Within PBE, ordered In0.25Ga0.25Al0.5N in Cm, #8 is found to have a computed direct gap Eg,dir of 1.775 eV. CuBiSCl2 in Cmcm (-3% uniaxial strain along [010], other dimensions held) was studied in PBE (remark: without LO-TO splitting), where its highest phonon wavenumber at q = 0 (without LO–TO splitting) equals 318 cm⁻¹. Li2GeMoS6 in R-3 was studied in PET-MAD-S 1.6 (machine-learned potential), where its atomic volume equals 17.6 Å³/atom. TiPt2NiSi4 in Pm, #6 (-1% (010) biaxial strain) was studied in PBEsol, where its unit cell dimension a equals 5.410 angstrom, its lattice parameter b equals 3.527 angstrom, its unit cell dimension c equals 5.980 angstrom, its volumetric mass density equals 8.863 g/cc, its average nearest-neighbor distance ⟨dNN⟩ equals 2.393 angstrom and its distance from nickel to the closest atom in its first coordination shell equals 2.341 angstrom. Sr2TiHfO6 in P4mm was studied in PBE, where its electron effective mass equals 0.65 m_0. Within PBE, MoSb in P-6m2 is found to have a mean density of states in a window of roughly ±0.2 eV centred on EF of 0.503 states/eV per atom and an average vF of 5.028 10⁵ m/s. Ta2Nb3VN6 in P3m1, #156 (P3m1 ordering, 0% unlike pairs) was studied in PW91 (remark: doubtful: it includes the strain energy of another functional's geometry), where its energy relative to the P3m1 ordering with 10% unlike pairs equals 1.488 meV/atom. Within LDA, Ag2BiSn in P-6m2, #187 is found to have an atomic volume of 22.0 Å³/atom. Within r2SCAN, wurtzite HgTe (+2.4% (11-20) biaxial strain) is found to have an atomic volume of 36.4 Å³/atom. As measured, unstrained HgTe (F-43m) has a volume of 33.70 Å³/atom (diffraction). ordered ZnS0.5Se0.25Te0.25 in Pmm2, #25 was studied in MACE-MPA-0 (machine-learned potential), where its bulk modulus B equals 55 GPa. Within LDA, Sr2HfMnO6 in P4/mmm (started as P4/mmm) (remark: not the ground state; doubtful) is found to have a mean density of states in a window of roughly ±0.2 eV centred on EF of 0.187 states/eV per atom and a spin polarisation near the Fermi level of 98.84 %. TiVGe4 in F222, #22 was studied in PBEsol, where its atomic volume equals 14.9 Å³/atom. Nb7Co6 in R-3m, #166 was studied in revPBE, where its mean density of states in a window of roughly ±0.4 eV centred on EF equals 1.059 states/eV per atom. NbTi3O8 in P2/m, #10 was studied in GFN1-xTB (tight binding), where its computed band-gap energy equals 0.00 eV. NiCu2Zn in P4/mmm (+3% uniaxial strain along [001]) was studied in r2SCAN, where its mean density of states in a window of roughly ±0.2 eV centred on EF equals 0.280 states/eV per atom, its strain energy equals 4.133 meV/atom and its uniaxial stress (+ tensile, − compressive) equals 3.662 GPa. InGa5N6 in Cm (+1% biaxial strain in the (001) plane) was studied in PBEsol, where its atomic volume equals 12.1 Å³/atom. ordered W0.5Mo0.5S2 in C2/m, #12 (under 3 GPa) was studied in GFN1-xTB (tight binding), where its hole effective mass (harmonic mean over directions) equals 0.723 m_0. CaBaTi2O6 in Pmm2 was studied in PBEsol, where its atomic volume equals 12.2 Å³/atom. LiAuSb in P4/nmm, #129 was studied in WC, where its total density of states (TDOS) at EF equals 0.459 states/eV per atom. Within r2SCAN, Na2GeS3 in Cmc21, #36 (remark: doubtful) is found to have an electron effective mass of 0.54 m_0. beta-Y2Si2O7 was studied in SevenNet-l3i5 (machine-learned potential), where its atomic volume equals 13.4 Å³/atom. As measured, Y2Si2O7 (C2/m) has a volume of 12.92 Å³/atom (280 K, diffraction). Within SevenNet-l3i5 (machine-learned potential), TiSiO4 in F-43m, #216 is found to have an atomic volume of 21.0 Å³/atom. NbV2WSi8 in Pmmm, #47 was studied in AM05, where its mean density of states in a window of roughly ±0.4 eV centred on EF equals 0.343 states/eV per atom. Au4NI in I-4m2, #119 was studied in PET-MAD-S 1.6 (machine-learned potential), where its lowest zone-centre optic mode frequency (negative when imaginary) equals 45.27 cm⁻¹.